DFT results

We ran MACE-MPA-0 (machine-learned potential) on Mg3ZnO4 (R-3m) (+0.5% uniaxial strain along [11-20]) and found that its volume is 9.8 A^3/atom.

When Al5As4Sb (R3m) is calculated with PET-OMat-S (machine-learned potential), the volume is 24.8 A^3/atom.

When Al3Co (P4/mmm, No. 123) is calculated with EAM (force field), the volume is 15.2 A^3/atom.

We ran SevenNet-0 (machine-learned potential) on TiCrSr2O6 (Fm-3m, No. 225) and found that its volume is 11.9 A^3/atom.

When Ta3MnLi2O8 (R3m, No. 160) ([0001] axis strained uniaxially by +1%) is calculated with SevenNet-l3i5 (machine-learned potential), the volume is 12.0 A^3/atom.

When Sn2Pd2Mg (P4/nmm, No. 129) is calculated with SevenNet-0 (machine-learned potential), the volume is 21.3 A^3/atom.

When GeSi3 (P3m1, No. 156) (1 GPa) is calculated with revPBE, the volume is 21.2 A^3/atom.

We ran GGA-PBEsol on Al7Te10 (R32, No. 155) (under biaxial strain of +0.5% in the (10-10) plane) and found that its volume is 31.7 A^3/atom.

When zirconium chloride (P2/c, No. 13) is calculated with SevenNet-l3i5+D3(BJ) (machine-learned potential), the volume is 27.7 A^3/atom. In the lab, ZrCl4 (P2/c) shows a volume of 27.82 Å³/atom (diffraction).

We ran rVV10 on SnGeTe2 (Pmn21, No. 31) (under biaxial strain of +0.8% in the (010) plane) and found that its volume is 32.4 A^3/atom.

When K2Te (Fm-3m) is calculated with GGA-PBEsol, the volume is 44.3 A^3/atom. Experiment gives it a volume of 45.15 Å³/atom (diffraction).

When IrPtSi2 (Pmn21, No. 31) (under biaxial strain of +1% in the (001) plane) is calculated with DFT-LDA, the volume is 14.5 A^3/atom.

When Al2Pt (P4/mmm) is calculated with WC, the volume is 17.5 A^3/atom. In the lab, Al2Pt (Fm-3m) shows a volume of 17.20 Å³/atom (diffraction).

When cubic perovskite lead metastannate is calculated with PW91, the volume is 14.3 A^3/atom. As measured, PbSnO3 (Fd-3m) has a volume of 15.39 Å³/atom (diffraction).

We ran GGA-PBEsol on NbTa5N6 (R3, No. 146) and found that its volume is 12.8 A^3/atom.

We ran r²SCAN on C3Si7 (R3m, No. 160) and found that its volume is 13.6 A^3/atom.